Simulation summary

r²SCAN+rVV10 gives GaSe (C2/m) an energy of formation of -0.60 eV/atom. When GaSe (P-6m2) is measured, the formation enthalpy is -159 kJ/mol (298 K).
r²SCAN+rVV10 gives AgLuS2 (P3m1) an energy of formation of -1.50 eV/atom.
GGA-PBE predicts that LiCo2Se4 (P-3m1) has an energy of formation of -0.48 eV/atom.
r²SCAN+D4 predicts that CuHgAlCl6 (C2) has an energy of formation of -1.18 eV/atom.
GGA-PBE gives CaIr2Si2 (I4/mmm) an energy of formation of -0.93 eV/atom.
r2SCAN meta-GGA gives NaLuF4 (P21/c) an energy of formation of -3.86 eV/atom.
r2SCAN meta-GGA gives NbBe2B2 (I4/mmm) an energy of formation of -0.46 eV/atom.
HSE06+D3 gives InSeCl (R3m) an energy of formation of -0.91 eV/atom.
HSE06 hybrid DFT gives Li2YSbS4 (C2) an energy of formation of -1.38 eV/atom.
r²SCAN+rVV10 predicts that Li2ZnTe2 (Ibam) has an energy of formation of -0.83 eV/atom.
r²SCAN+rVV10 gives Cs2TiN2 (Ibam) an energy of formation of -0.84 eV/atom.
r²SCAN+rVV10 gives CsSrPS4 (Pnma) an energy of formation of -1.41 eV/atom.
r2SCAN meta-GGA gives WTeO5 (P4) an energy of formation of -1.66 eV/atom.
r²SCAN+rVV10 predicts that LuSeCl (Pmmn) has an energy of formation of -2.32 eV/atom.
r2SCAN meta-GGA predicts that NaMgAl(CN2)F4 (Pnma) has an energy of formation of -2.44 eV/atom.
r2SCAN meta-GGA predicts that HfMoAl (Cmcm) has an energy of formation of -0.36 eV/atom.